First-principles data

Crystal	Space group	System	Functional	Remark	Result	lab value
Ga₃AlN₄	#156	[0001], [11̄00] shear strain component = +2.4%	PBEsol	-	mean nearest-neighbour distance 1.924 Å; d_min(Al–first shell) 1.895 Å; d_max from Al to its first coordination shell 1.924 Å	-
cubic perovskite caesium cadmium fluoride	#221	+1% uniaxial deformation along [110]	PBE0@PBE	-	calculated smallest direct gap 7.465 eV	-
Si₄GeSn₃	#8	-	PBE	doubtful: it includes the strain energy of another functional's geometry	ΔHf 0.1 eV atom⁻¹	-
LiSrGaP₂	#119	+1% uniaxial deformation along [110]	PBEsol	-	mean transverse strain ε_trans -0.276 %	-
alpha-quartz silicon(IV) oxide	#154	+0.75% uniaxial deformation along [0001]	PBEsol	-	mean transverse strain ε_trans -0.064 %	-
ZrNb₃N₄	#166	-	PET-MAD-S 1.6 (machine-learned potential)	-	bulk modulus K 239 GPa	-
BaCuMnF₇	#15	-	PBE+U	-	total magnetic moment per atom 0.0 μ_B/atom	-
lutetium orthoniobate	#65	-	HSE06@PBE	-	calculated smallest direct gap 4.429 eV	-
Hf2Zr3O10	R-3m	at 2 GPa	mBJ	-	calculated smallest direct gap 5.101 eV	-
YLuO₃	#156	-	PBEsol	doubtful	directionally averaged hole effective mass (harmonic mean) 0.805 m0	-
wurtzite gallium(III) antimonide	-	-	PBEsol+D3(BJ)	-	calculated bandgap 0.2 eV	GaSb (P63mc): band gap 0.84 eV (nanostructure, monochromated valence EELS onset)
Au₂PdIn₃Sn₆	#8	ε_biax = -1.5% in the (100) plane	PBEsol	-	d_max from Au to its first coordination shell 2.933 Å; lattice strain perpendicular to the (100) planes 2.157 %	-
PtZnSb₂	#164	-	PBE	-	density of states at the Fermi level 0.450 states/eV per atom; Fermi velocity averaged over the Fermi surface 5.743 10⁵ m/s	-
MgZn2O3	Imm2	at 10 GPa	PBE	-	electron band mass 0.24 m0	-
gahnite (zinc aluminate)	-	-	PBEsol	-	volume 9 Å³ per atom	volume 9.44 Å³/atom (diffraction)
Zr₃TiO₈	#38	-	PBEsol	doubtful	directionally averaged hole effective mass (harmonic mean) 1.655 m0	-